r2SCAN+rVV10 gives Al1 F6 K1 Na2 (Fm-3m) an average volume per atom of 15 A^3/atom.
r2SCAN with the coupling to phonons predicts that Ge1 Si2 Y2 (Immm) has an electronic specific heat coefficient γ calculated with r2SCAN of 3.79 mJ/(mol K²).
In experiments on Ga2 Mg1 (P63/mmc), the volume is 19.01 Å³/atom (diffraction). r2SCAN gives Ga2 Mg1 (P-62m) an average volume per atom of 18 A^3/atom.
r2SCAN predicts that Hg1 Nb2 O6 (C2/m) has an average volume per atom of 14 A^3/atom.
r2SCAN, of the electrons alone, at long wavelengths gives Cu2CdGeS4 (Pc) a refractive index anisotropy (Δn) of 0.068 and a refraction index of 2.827.
HSE06 gives sillimanite (Al2SiO5) a high-frequency dielectric constant of 2.69, a lowest Γ-point optical vibrational wavenumber of 116 cm-1 and a max. Gamma-point phonon frequency (incl. LO/TO splitting) of 1241 cm-1.
HSE06 predicts that F3 Mg1 Na1 (Cmcm) has a calculated minimum direct energy gap of 9.26 eV.
r2SCAN gives CsIn3GaAs2 (Imm2) an average volume per atom of 32 A^3/atom.
r2SCAN+rVV10 gives IrPoI (C2/m) a calculated minimum direct energy gap of 0.81 eV.
a learned potential, quasi-harmonic to first order, on a structure that the potential relaxed and DFT didn't gives Ir2 Mg1 Zn1 (Fm-3m) an axial thermal expansivity (1/c)(dc/dT) at room temperature from an ML potential of 10.9 ×10⁻⁶ K⁻¹.
r2SCAN predicts that CsLuS2 (P-3m1) has a theoretical density of 5.51 g/cm^3, an energy relative to the most stable decomposition products of 37 meV atom⁻¹ and a cohesive energy E_c of 4.78 eV atom⁻¹.
isotropic Eliashberg theory in r2SCAN gives Ir1 Mg1 Sb1 (F-43m) an isotropic Migdal–Eliashberg critical temperature of 1.6 K.